With vdW-DF-cx, we obtain for Al1 O3 Y1 in No. 140 (remark: doubtful: it includes the strain energy of another functional's geometry) an enthalpy of formation of -3.68 eV atom⁻¹. Experiment gives Al1 O3 Y1 (perovskite, Pnma) a formation enthalpy of -1813.4 kJ/mol, or -3.7589 eV/atom (298 K).
With rev-vdW-DF2, we obtain for Al1 Se1 in No. 12 an effective mass of electrons of 0.42 m_0.
With r2SCAN+rVV10+SOC, we obtain for CuAu-ordered In0.5Ga0.5P in No. 115 (remark: without LO-TO splitting) a highest-frequency Γ mode without LO–TO splitting of 349 cm⁻¹. Measurements on In0.5Ga0.5P (alloy, F-43m) find a highest zone-centre phonon of 372 cm⁻¹ (infrared transmission).
Calculations on a sheet of SnHgSeTe (+0.75% biaxial strain in its plane) with PBEsol (remark: doubtful) yield a valence band maximum below the vacuum level of 4.77 eV.
With MS2, we obtain for Ba1 H1 Si1 Tl1 in No. 156 (remark: doubtful: it includes the strain energy of another functional's geometry) an enthalpy of formation of -0.21 eV atom⁻¹.
Calculations on CsCl-type MnHg in Pm-3m with revTPSS yield a density of states N(E) averaged over approximately E_F ± 0.4 eV of 0.549 states/eV per atom and a highest spin moment of any atom of 3.877 Bohr magnetons. In the lab, it shows an ordered moment of 3.7 μB (powder, for Mn, neutron diffraction).
With MACE-MPA-0 (machine-learned potential), we obtain for Cr2 Fe1 Se4 in No. 12 (+3% equibiaxial strain in (010), other strain components zero) a ΔE vs. the undeformed cell of 10.35 meV atom⁻¹ and an average of the two in-plane principal stresses (tension taken as positive) of 2.800 GPa.
Calculations on C1 Ge2 Pb1 in No. 160 (+1.6% (11-20) biaxial strain) with PET-MAD-S 1.6 (machine-learned potential) yield a volume of 21.4 Å^3/atom.
With rev-vdW-DF2, we obtain for ordered CdS0.25Se0.75 in No. 123 a mass density of 6.697 g cm⁻³, an average nearest-neighbor distance ⟨d_NN⟩ of 2.770 Å, a lattice parameter along the a axis of 3.978 Å, a cell length c of 11.26 Å and an average of the 3 shortest interatomic distances from the Cd site of 2.794 Å.
With SevenNet-l3i5 (machine-learned potential), we obtain for hexagonal WSi2 (+2.4% (0001) biaxial strain) a ΔE vs. the undeformed cell of 9.135 meV atom⁻¹ and an average of the two in-plane principal stresses (tension taken as positive) of 4.027 GPa.
Calculations on Ti3C2Si MAX phase (+2.4% (0001) biaxial strain) with MACE-MPA-0 (machine-learned potential) yield a ΔE vs. the undeformed cell of 18.53 meV atom⁻¹ and an average of the two in-plane principal stresses (tension taken as positive) of 9.705 GPa.
With PBEsol, we obtain for Bi1 Nb1 O6 Pb2 in No. 25 a volume of 16.7 Å^3/atom.